Calculated properties

Task: estimate the GGA-PBE result for ErVO4 (space group I-4m2) (on the lattice of ErNbO4).
Answer: magnetic moment 0.50 μ_B/atom

Task: estimate the GGA-PBEsol result for TiVFe2 (space group P4/mmm) (+2% biaxial strain in the (001) plane, other dimensions held).
Answer: magnetic moment 0.18 μ_B/atom

Task: estimate the GGA-PBEsol result for L10 NiFe (space group P4/mmm) (+2.4% biaxial strain in the (001) plane).
Answer: magnetic moment 1.64 μ_B/atom
In the lab, unstrained Fe0.5Ni0.5 (alloy, Fm-3m) shows a saturation moment per atom of 1.69 μB (experimental value quoted from Swartzendruber et al.).

Q: What does GGA-PBEsol give for YCrO3 (space group Pnma) (+3% biaxial strain in the (001) plane, other dimensions held) (remark: not the ground state)?
A: The magnetic moment is 0.60 μ_B/atom.

Q: What does GGA-PBE give for manganese(II) selenide (space group P6$_3$/mmc)?
A: The magnetic moment is 0.00 μ_B/atom.

Q: What does GGA-PBEsol give for B2 FeCo?
A: The magnetic moment is 2.22 μ_B/atom.
In the lab, it shows a saturation moment per atom of 2.35 μB (CsCl type (B2), atomically ordered).

Task: estimate the MS2 result for WV$_3$O$_8$ (space group C2/m).
Answer: magnetic moment 0.42 μ_B/atom

Q: What does r2SCAN meta-GGA give for MgY2VO6 (space group P21/c)?
A: The magnetic moment is 0.10 μ_B/atom.

Q: What does GGA-PBEsol give for AuNiO$_2$ (space group P6$_3$/mmc) (-3% uniaxial strain along [1-100])?
A: The magnetic moment is 0.19 μ_B/atom.

Task: estimate the WC result for Mn$_2$PdZn (space group P4/mmm).
Answer: magnetic moment 0.00 μ_B/atom

Task: estimate the GGA-PBEsol result for CrTaC$_2$ (space group R$\bar{3}$m) (spins alternating (10-11) planes).
Answer: magnetic moment 0.00 μ_B/atom

Task: estimate the GGA-PBEsol result for sodium manganese dioxide (space group P$\bar{1}$) (-1.2% biaxial strain in the (001) plane).
Answer: magnetic moment 0.00 μ_B/atom

Task: estimate the optB88-vdW result for Nb$_2$WCrN$_4$ (space group Amm2).
Answer: magnetic moment 0.17 μ_B/atom

Task: estimate the SCAN result for VMoSSeTe2 (space group P3m1) (at 1.5 GPa).
Answer: magnetic moment 0.15 μ_B/atom

Task: estimate the r2SCAN meta-GGA result for Ni2MnGa (space group Fm-3m).
Answer: magnetic moment 1.19 μ_B/atom
As measured, it has a saturation moment per atom of 1 μB (bulk samples).

Q: What does revPBE give for Fe$_3$Co$_2$Ni (space group Cmmm)?
A: The magnetic moment is 2.02 μ_B/atom.

Task: estimate the r2SCAN meta-GGA result for V$_4$Mn$_2$Fe$_3$O$_{18}$ (space group P$\bar{1}$).
Answer: magnetic moment 0.07 μ_B/atom

Task: estimate the GGA-PBEsol result for cubic chromium mononitride (remark: not the ground state).
Answer: magnetic moment 0.90 μ_B/atom

Q: What does PW91 give for Fe$_6$GeSi (space group P4/mmm) (+2% biaxial strain in the (001) plane, other dimensions held)?
A: The magnetic moment is 1.61 μ_B/atom.

Q: What does r2SCAN meta-GGA give for LaCoF$_6$ (space group P4$_2$/mcm)?
A: The magnetic moment is 0.50 μ_B/atom.

Q: What does rSCAN give for CoPt$_2$Ni (space group R3m)?
A: The magnetic moment is 0.81 μ_B/atom.

Q: What does GGA-PBEsol give for CoIr (space group P$\bar{3}$m1)?
A: The magnetic moment is 0.81 μ_B/atom.

Q: What does GGA-PBEsol give for CaCu5-type lanthanum pentanickel (space group P6/mmm)?
A: The magnetic moment is 0.23 μ_B/atom.

Task: estimate the GGA-PBE result for rhodochrosite (MnCO3) (space group R-3c) (-3% biaxial strain in the (0001) plane, other dimensions held).
Answer: magnetic moment 0.00 μ_B/atom

Q: What does r2SCAN meta-GGA give for PbVGe$_2$ (space group P3m1)?
A: The magnetic moment is 0.59 μ_B/atom.

Task: estimate the WC result for EuMg$_2$Sb$_2$ (space group P$\bar{3}$m1).
Answer: magnetic moment 1.40 μ_B/atom
Measurements on EuMg2Sb2 (P-3m1) find a saturation moment per atom of 1.4 μB (trigonal CaAl2Si2-type, single crystal, in a saturating field, 1.8 K, isothermal magnetization up to 5.5 T).

Q: What does GGA-PBEsol give for Ba2FeSnO6 (space group Cmmm)?
A: The magnetic moment is 0.37 μ_B/atom.

Q: What does r²SCAN+rVV10 give for CoNi (space group Pm$\bar{3}$m)?
A: The magnetic moment is 1.31 μ_B/atom.
Experimentally, CoNi (alloy, Fm-3m) has a saturation moment per atom of 1.235 μB (magnetic induction).

Q: What does LAK give for Co$_{15}$Al$_4$ (space group P4/mmm)?
A: The magnetic moment is 1.29 μ_B/atom.

Q: What does r²SCAN+D4 give for rock-salt thulium nitride (remark: not the ground state)?
A: The magnetic moment is 1.00 μ_B/atom.

Task: estimate the DFT-LDA result for RbMnTe$_2$ (space group I$\bar{4}$m2) (+3% biaxial strain in the (001) plane).
Answer: magnetic moment 1.00 μ_B/atom

Task: estimate the GGA-PBEsol result for RuCo (space group P3m1).
Answer: magnetic moment 0.52 μ_B/atom